Simulation summary

r2SCAN meta-GGA run on SrZrVGeO (space group P4/nmm) finished: formation energy = -1.57 eV per atom
r2SCAN meta-GGA run on ordered Sn0.25Ge0.5Si0.25 (space group #122) finished: clamped-ion permittivity ε∞ computed with the r2SCAN functional = 16.19
r²SCAN+rVV10 run on Bi4TeI (space group #164) finished: formation energy = -0.18 eV per atom
HSE06 hybrid DFT run on cadmium tin selenide Cd6SnSe8 (space group #216) finished: calculated VBM–CBM gap = 0.91 eV
a learned potential, harmonic, on a structure that the potential relaxed and DFT didn't run on Y3BiO6 (space group R-3), element: Bi finished: lowest zone-center optical phonon frequency (MLIP, imaginary shown as negative) = -31 cm-1, ω_max(Γ) (MLIP, no LO-TO splitting) = 585 cm-1, lowest vibrational wavenumber among modes that double the unit cell (machine-learned force field, negative when imaginary) = -51 cm-1, largest imaginary phonon frequency from a machine-learning potential (given as negative, 0 if none) = -51 cm-1, maximum phonon frequency (machine-learning potential) = 612 cm-1
r2SCAN meta-GGA run on GaBe2Si2N5 (space group #4) finished: bulk modulus K = 224 GPa
r²SCAN+rVV10 run on KNO3 (space group #59) finished: mean atomic volume = 13.1 Å³ per atom; vs measured: KNO3 (R3m): volume 15.04 Å³/atom (123 K, diffraction)
r2SCAN meta-GGA run on In2BiO3F3 (space group #14), (131) slab finished: surface formation energy = 0.57 J/m²
r2SCAN meta-GGA run on Ni-Pt compound Ni2Pt (space group #123) finished: mass density = 14.06 g/cm^3, energy relative to competing phases = 104 meV per atom, crystal binding energy relative to isolated atoms = 4.99 eV per atom, D(EF) = 1.11 per eV per atom
r2SCAN meta-GGA run on palladium indium antimonide PdInSb (space group #64) finished: mass density = 8.69 g/cm^3, energy relative to competing phases = 95 meV per atom, crystal binding energy relative to isolated atoms = 3.36 eV per atom, D(EF) = 0.43 per eV per atom
r²SCAN0 run on Ca2Sr2Ba2RbH5S4 (space group #68) finished: formation energy = -1.54 eV per atom
r²SCAN+U+rVV10 run on FePO4 (space group P-1) finished: formation energy = -2.17 eV per atom; vs measured: FePO4 (heterosite, Pnma): formation enthalpy -299.6 kcal/mol, or -2.165 eV/atom
r2SCAN meta-GGA run on lanthanum gold nitride La3AuN (space group #62) finished: magnetic moment per atom = 0.00 μB per atom
r2SCAN meta-GGA run on lithium lanthanum cobalt oxide LiLaCo2O5 (space group #11) finished: mean atomic volume = 10.6 Å³ per atom
r²SCAN+rVV10 run on SrSnAs2 (space group I4/mcm) finished: formation energy = -0.75 eV per atom
r2SCAN meta-GGA run on potassium gadolinium scandium oxide K3GdSc2O6 (space group #12) (remark: the magnetic order is undecided) finished: maximum local magnetic moment = 6.85 Bohr magnetons, Js = 0.46 T, min(E_non-FM) − EFM = 0.0 meV per magnetic atom
r2SCAN meta-GGA run on TaNbWOs (space group F-43m) finished: bulk modulus K = 277 GPa
r2SCAN meta-GGA run on TiKON (space group #61) finished: formation energy = -2.00 eV per atom
DD-RSH-CAM with spin-orbit coupling run on ScK2SbSe4 (space group #166) finished: calculated VBM–CBM gap = 1.61 eV
the study of a defect in DD-RSH-CAM (with r²SCAN's lattice and size correction) run on cubic spinel Zn2GeO4 (space group #227), point defect H(i) finished: formation energy of interstitial H⁺ with the Fermi level at the valence band maximum (DD-RSH-CAM, H2 gas reference) = -2.69 eV
r²SCAN+rVV10 run on AlV2O6F·2H2O (space group #12), (100) slab finished: surface formation energy = 0.55 J/m²
HSE06 hybrid DFT run on MgAgAs-type PdHoSb (remark: 4f levels left out) finished: calculated lowest direct bandgap = 1.31 eV, calculated band gap including spin-orbit coupling = 0.37 eV
r2SCAN meta-GGA run on hafnium thallium carbide Hf3Tl2C2 (space group #12) finished: mean atomic volume = 17.5 Å³ per atom
r²SCAN+U run on AlSc3Mn2Mg2Li4O12 (space group #5) finished: bulk modulus K = 144 GPa